First-principles data

Al2BAs3 (space group P3m1), +0.5% uniaxial strain along [0001]; DFT (r2SCAN); mean atomic volume 20.0 Å³ per atom
BiCa2LiO (space group P4/mmm); DFT (r2SCAN); mean atomic volume 20.5 Å³ per atom
Ir2Ti2La (space group I4/mmm); WC; mean atomic volume 19.6 Å³ per atom
SnCuF6 (space group P-1), ε_[010] = -1.5%, uniaxial; r2SCAN+rVV10; mean atomic volume 12.4 Å³ per atom [measured: unstrained SnCuF6 (P-1): volume = 13.44 Å³/atom (diffraction)]